Simulation summary

compound & symmetry & system & theory & remark & result & measured \\
\hline
Ca2NiPtN & P4/mmm, #123 & - & HSE06 & - & bulk elastic modulus 90 GPa & - \\
Ag4Zn2Si2Se3S5 & P1 & +1.5% uniaxial strain along [100] & evGW@r²SCAN & - & theoretical minimum direct band gap 2.826 eV & - \\
cinnabar-type mercuric telluride & - & under biaxial strain of +2% in the (11-20) plane, other dimensions fixed & PET-OMAD-S (machine-learned potential) & without LO-TO splitting & highest Γ-point phonon frequency 166 cm-1 & HgTe (zinc blende, F-43m): highest zone-centre phonon 116 cm⁻¹ (film, 1.5 K, resonant Raman scattering) \\
In$_{4}$GaAsSb$_{4}$ & Imm2 & (001) plane strained biaxially by +1.2% & PBEsol & without LO-TO splitting & highest Γ-point phonon frequency 201 cm-1 & - \\
K3ScCl6 & R-3 & +2.4% uniaxial strain along [0001], other dimensions held & r2SCAN & without LO-TO splitting & highest Γ-point phonon frequency 281 cm-1 & - \\
AgInTe2 & P-4m2 & - & HSE06 & - & theoretical minimum direct band gap 0.666 eV & AgInTe2 (I-42d): smallest direct gap 1.12 eV (300 K, absorption) \\
MgCd$_{2}$Se$_{3}$ & Cmc2$_{1}$ & (001) plane strained biaxially by -2% & PBEsol & - & E$_{strained}$ − E$_{unstrained}$ 5.547 meV/atom; mean biaxial stress (tension positive) -1.633 GPa & - \\
W$_{2}$VSe$_{4}$Te$_{2}$ & P3m1 & - & r2SCAN & doubtful: it includes the strain energy of another functional's geometry & formation energy -0.49 eV per atom & - \\